Calculated properties

crystal  space group  case  method  remark  result  lab value
La$_{3}$BiSe$_{2}$  P-3m1  at 1 GPa  DFT-r2SCAN  -  volume 30.6 A^3/atom  -
C40 chromium disilicide  -  +0.5% uniaxial strain along [0001]  DFT-PBEsol  -  volume 11.6 A^3/atom  unstrained CrSi2 (P6422): volume 12.02 Å³/atom (diffraction)
SrZrTeO$_{6}$  P312  at 6 GPa  DFT-r2SCAN  -  electron band mass 0.57 m₀  -
CoMn$_{2}$VO$_{6}$  R3  -  optB86b-vdW  doubtful  N(E) within ~0.2 eV of E$_{F}$ 0.432 states/eV per atom; highest spin magnetic moment among all atomic sites 3.569 μB  -
Na$_{2}$Li$_{2}$CaBi$_{2}$  R-3m  -  DFT-PBEsol  -  electron band mass 0.05 m₀  -
Ti$_{2}$InN  R3m  -3% biaxial strain in the (11-20) plane  DFT-PBEsol  -  N(E) within ~0.2 eV of E$_{F}$ 0.536 states/eV per atom; ⟨v$_{F}$⟩ 2.785 10⁵ m/s; E(ε) − E(0) 25.71 meV per atom; average in-plane stress (tensile positive) -10.04 GPa  -
Ti2Co3NiSiGe3  P1  -2% uniaxial strain along [100]  DFT-PBEsol  -  volume 13.2 A^3/atom  -
Mn$_{2}$FeZnC  P4/mmm  -  vdW-DF2  -  N(E) within ~0.2 eV of E$_{F}$ 0.761 states/eV per atom; spin polarization around the Fermi energy -66.27 %; highest spin magnetic moment among all atomic sites 2.402 μB  -
Hf$_{3}$VC$_{3}$N  R3m  -  DFT-PBEsol  without LO-TO splitting  highest-frequency Γ mode without LO–TO splitting 688 1/cm  -
BaS (barium sulfide)  P6$_{3}$/mmc  +4.5% shear strain between [0001] and [11-20]  DFT-HSE06  -  computed minimum vertical band gap 3.165 eV; E(ε) − E(0) 4.785 meV per atom; shear stress τ 1.050 GPa  unstrained BaS (NaCl type, Fm-3m): smallest direct gap 3.94 eV (single crystal, 2 K, direct gap at X point)
ordered Hg$_{0.25}$Zn$_{0.75}$S$_{0.25}$Se$_{0.75}$  Cm  -  DFT (LDA)  -  hole effective mass (harmonic mean over directions) 0.172 m₀  -
NbSn2S6  C2/m  -  HSE06+D3(BJ)  -  N(E) within ~0.2 eV of E$_{F}$ 0.112 states/eV per atom  -